Computed values

compound	symmetry	case	observed	method	remark	result
Si7C	P-43m	-4.5% biaxial strain in the (001) plane	-	GFN1-xTB (tight binding)	-	near-Fermi-level density of states (DOS, window half-width ≈ 0.2 eV) 0.265 states/eV per atom; strain-induced change in total energy 38.90 meV per atom; average in-plane normal stress (+ tensile, − compressive) -7.098 GPa
hexagonal lanthanum(III) chloride	P6_3/m, hexagonal	ε_biax = -2.4% in the (0001) plane	-	DFT-LDA	-	volume per atom 24.1 Å3/atom
BaHf2O6Sn	Pmm2, orthorhombic	-	-	DFT (PBE)	doubtful	hole conductivity effective mass (directional harmonic mean) 2.344 m_e
Ba2O6SnTi	Amm2, orthorhombic	under uniaxial strain of +3% in the [010] direction	-	rigid-ion Morse (force field)	doubtful	volume per atom 13.7 Å3/atom
willemite-II trisilicon tetranitride	I-43d, cubic	-	Si3N4 (P63/m): highest zone-centre phonon 1047 cm⁻¹ (Raman)	DFT (PBE)	without LO-TO splitting	ω_max(Γ) 907 cm^-1
CoFeNiPt	Pmmm, orthorhombic	sheared by +3% between the [010] and [100] axes	-	DFT (PBEsol)	-	average nearest-neighbour interatomic distance 2.510 Å; shortest Pt–X distance (X in the first shell) 2.510 Å; longest Pt bond length in the first coordination shell 2.586 Å
zinc-blende aluminium phosphide	-	uniaxial [110] strain of -4.5%, laterally clamped	unstrained AlP (zincblende, F-43m): smallest direct gap 3.62 eV (298 K)	GW (G0W0 from PBE)	-	theoretical Eg (direct) 4.077 eV
ordered Sn0.0625Si0.4375Ge0.5	Pm, monoclinic	ε_biax = +1% in the (100) plane	-	PET-OMat-S (machine-learned potential)	-	volume per atom 23.1 Å3/atom
ordered RbCl0.5Br0.5	P4/mmm, tetragonal	biaxially strained by +3% in the (001) plane, cell otherwise fixed	-	DFT (PBE)	without LO-TO splitting	ω_max(Γ) 113 cm^-1
BiSbSe3	-	freestanding sheet, strained +2.4% along both in-plane axes	-	DFT (PBEsol)	-	CBM depth below vacuum 5.51 eV
Hg5In3O4	C2/m, monoclinic	under 5 GPa	-	DFT (r2SCAN)	-	theoretical bandgap energy 0.00 eV
CdPb3Te4	Imma, orthorhombic	ε_biax = -0.8% in the (100) plane	-	DFT (r2SCAN)	-	volume per atom 32.9 Å3/atom
cubic BaSnO3	Pm-3m	-	highest zone-centre phonon 723 cm⁻¹ (cubic perovskite, single crystal, LO3 mode, flux-grown, far-IR spectroscopy)	CHGNet 0.3.0 (machine-learned potential)	without LO-TO splitting	ω_max(Γ) 512 cm^-1
Mg4CdS5	I-4m2	-	-	vdW-DF-C09	-	volume per atom 23.4 Å3/atom
ordered SnSe0.2Te0.8	I4/mmm, tetragonal	-	-	DFT (PBEsol)	-	elastic tensor component C44 15.46 GPa; Voigt-Reuss-Hill Poisson ratio ν_VRH 0.252; aggregate compressional wave velocity VP 3.643 km/s; vt (polycrystal) 2.096 km/s; Debye temperature from elastic wave velocities 222.7 K
O4TiV	Cmmm, orthorhombic	-	-	revTPSS	doubtful: it includes the strain energy of another functional's geometry	ΔEf -2.64 eV/atom
ordered CdSe0.5Te0.5	R-3m, rhombohedral	ε_biax = -2.4% in the (0001) plane	-	PET-MAD-S 1.6 (machine-learned potential)	-	strain-induced change in total energy 8.997 meV per atom; average in-plane normal stress (+ tensile, − compressive) -2.387 GPa
lonsdaleite elemental silicon	-	biaxially strained by +4.5% in the (0001) plane, cell otherwise fixed	-	DFT (PBEsol)	-	average nearest-neighbour interatomic distance 2.398 Å; shortest Si–X distance (X in the first shell) 2.398 Å; longest Si bond length in the first coordination shell 2.430 Å
Sr2HfZrO6	C2/m	-	-	DFT (PBEsol)	-	ΔEf -3.46 eV/atom
ordered Zr0.5Ti0.5O2	I-4m2, tetragonal	biaxially strained by +1.6% in the (001) plane, cell otherwise fixed	unstrained Zr0.5Ti0.5O2 (alloy, Pbcn): band gap 3.65 eV (diffuse reflectance at room temperature)	hybrid DFT (HSE06)	-	theoretical bandgap energy 3.50 eV
OP2Si2	Cmc2_1, orthorhombic	-	-	DFT (PBE)	-	bulk elastic modulus 38 GPa
K2ClBr	C2/m	+6.75% shear strain between [100] and [010]	-	PET-OMAD-S (machine-learned potential)	-	strain-induced change in total energy 6.643 meV per atom; τ 0.975 GPa
Pb2Pd2Yb	I4/mmm, tetragonal	under 4.5 GPa	-	PW91	doubtful: the average over energy may be far from the value at the Fermi level itself, and can even change the other way	near-Fermi-level density of states (DOS, window half-width ≈ 0.2 eV) 1.055 states/eV per atom
PbS2Te2W	P3m1, trigonal	-	-	DFT (PBE)	doubtful: it includes the strain energy of another functional's geometry	ΔEf -0.19 eV/atom
Bi3ClO4PSb	Cm, monoclinic	ε_biax = -1.2% in the (001) plane	-	DFT (PBE)	-	volume per atom 18.9 Å3/atom
NbO8Zr3	Pmm2, orthorhombic	-	-	DFT (PBE)	-	theoretical bandgap energy 0.00 eV
BiSb3Te6	R3m, rhombohedral	ε_biax = -4.5% in the (0001) plane	-	PBE+D3(BJ)	-	strain perpendicular to the (0001) plane 4.608 %
CPb2	Imma	-	-	DFT-LDA	-	volume per atom 22.7 Å3/atom
BiFeO6Pb2	Fm-3m, cubic	under 7.5 GPa	-	DFT (PBE)	not the ground state	near-Fermi-level density of states (DOS, window half-width ≈ 0.2 eV) 0.249 states/eV per atom; spin polarisation near the Fermi level -79.49 %; highest spin moment of any atom 2.180 Bohr magnetons
BiFe3O8	R-3m, rhombohedral	-	-	DFT (PBE)	-	volumetric mass density 5.584 g/cc; average nearest-neighbour interatomic distance 1.928 Å; a-axis length 5.621 Å; length of lattice vector c 16.45 Å; mean Fe-site bond distance (CN = 6) 1.897 Å
rutile VO2	P42/mnm	-	volume 9.77 Å³/atom (diffraction)	SevenNet-0 (machine-learned potential)	-	volume per atom 10.4 Å3/atom
H2NaO9Sb3	P-1, triclinic	-	-	DFT (r2SCAN)	-	volume per atom 13.0 Å3/atom